GaAlO3 (space group Pm-3m, cubic) was studied in DFT (LDA), where its volume equals 9 Å^3/atom.
Experimentally, BiFeO3 (R3c) has a volume of 12.48 Å³/atom (diffraction). rhombohedral BiFeO3 (space group R3c) was studied in CHGNet 0.3.0 (machine-learned potential), where its volume equals 13 Å^3/atom.
As measured, CdS (F-43m) has a volume of 24.81 Å³/atom (diffraction). CdS (space group P-6m2, hexagonal) was studied in PBE+D3(BJ), where its volume equals 21 Å^3/atom.
Within DFT-r2SCAN, HfZrN (space group Pm, monoclinic) is found to have a volume of 16 Å^3/atom.